Computed values

Compound & Symmetry & Case & Method & Remark & Result & experiment \\
\hline
fluorite-type Al$_{2}$Cu & - & - & PBEsol & - & density of states within about 0.2 eV of the Fermi level 0.285 states/eV per atom; mean Fermi velocity 11.41 10⁵ m/s & - \\
Mg4Zn3CdTe8 & R3m & - & PBE+D4 & - & mean electron effective mass 0.10 electron masses & - \\
Sb$_{4}$SeS$_{5}$ & - & sheet & PBE0@PBE & - & calculated band gap 1.73 eV & - \\
Pb2Si4C3Ge3 & Cm & - & PBE & doubtful: it includes the strain energy of another functional's geometry & formation energy 0.44 eV per atom & - \\
O'3-NaNiO2 & C2/m & (100) surface, 7.5 Å film & LDA & - & work function 5.55 eV & - \\
Ag$_{3}$Zn$_{7}$ & P3m1 & - & revPBE & - & bulk modulus 83 GPa & - \\
ZnTe & F-43m & Se at the Te position, 1 in every 16 substituted & LDA & doubtful & substitution energy -0.42 eV & - \\
Re$_{2}$Al & I4/mmm & neutral Al-on-Re antisite, 27-atom host supercell & PBEsol & - & density of states within about 0.4 eV of the Fermi level 0.428 states/eV per atom & - \\
Heusler Ni2MnSn & Fm-3m & (110) surface, 6.3 Å film & PBE & doubtful: it includes the strain energy of another functional's geometry & surface energy 1.44 J/m² & - \\
Al$_{3}$As$_{2}$Sb & P3m1 & neutral vacancy on the As sublattice (site 1 of 4), 36-atom simulation cell, with respect to the elemental phases & LDA & doubtful: it includes the strain energy of another functional's geometry & formation energy 4.39 eV & - \\
Zr2InC MAX phase & P63/mmc & Cd substituting for In, 1 in 8 & LDA & - & density of states within about 0.4 eV of the Fermi level 0.404 states/eV per atom & - \\
ScZr$_{2}$C$_{3}$ & I4/mmm & - & LDA & - & lattice constant a 3.274 Å; lattice constant c 13.88 Å & - \\
Na$_{5}$LiCl$_{4}$Br$_{2}$ & C2 & - & PET-MAD-S 1.6 (machine-learned potential) & - & volume 22.6 Å³ per atom & - \\
orthorhombic LiMgN & - & neutral Li-on-Mg antisite, 24-atom simulation cell, with respect to the elemental phases & PBEsol & - & formation energy 1.85 eV & - \\
antifluorite Ca$_{2}$Ge & - & neutral Ca self-interstitial, 48-atom host supercell & r2SCAN+D3(BJ) & doubtful: the moment doesn't fit the electron count, so bands are partly filled on this k-mesh & net spin moment of the cell 1.25 μB; largest spin moment on one atom 0.025 μB & - \\
(111)-oriented L12 MgAg$_{3}$ surface & Pm-3m & 9.4 Å thick film & PBEsol & - & mean distance to the nearest neighbour 2.851 Å; distance between the film's outermost nuclei 7.233 Å; shortest distance between two atoms 2.835 Å & - \\
(100)-oriented SrCu$_{2}$Sb$_{2}$ surface & P4/nmm & 6.8 Å thick film & r2SCAN & - & work function 4.14 eV & - \\
NaBiSeTe & R3m & neutral vacancy on the Na sublattice, 28-atom simulation cell, with respect to the elemental phases & MACE-MPA-0+D3(BJ) (machine-learned potential) & - & formation energy 2.03 eV & - \\
MgZnSn$_{2}$O$_{6}$ & R3 & neutral vacancy on the Sn sublattice (site 1 of 2), 40-atom simulation cell, with respect to the elemental phases & PBE & - & formation energy 9.55 eV & - \\
TiSnSe & P3m1 & - & r2SCAN & - & density of states within about 0.4 eV of the Fermi level 0.675 states/eV per atom & - \\
(11-20)-oriented Pb$_{2}$SSe surface & R-3m & 8.6 Å thick film & PBE & - & electron affinity 3.44 eV & - \\
ilmenite-type MgGeO3 & R-3 & (11-20) surface, 7.4 Å film & HSE06@PBE & - & calculated smallest direct gap 4.562 eV & bulk MgGeO3 (Pbca): optical gap 5.68 eV (polycrystal, 295 K, diffuse reflectance) \\
(11-20)-oriented GeSi$_{3}$ surface & P3m1 & H-terminated 9.6 Å slab & PBEsol & - & calculated smallest direct gap 1.580 eV & - \\
(001)-oriented Co$_{2}$GeSi surface & P2$_{1}$ & 9.0 Å thick film & r2SCAN & - & work function 4.58 eV & - \\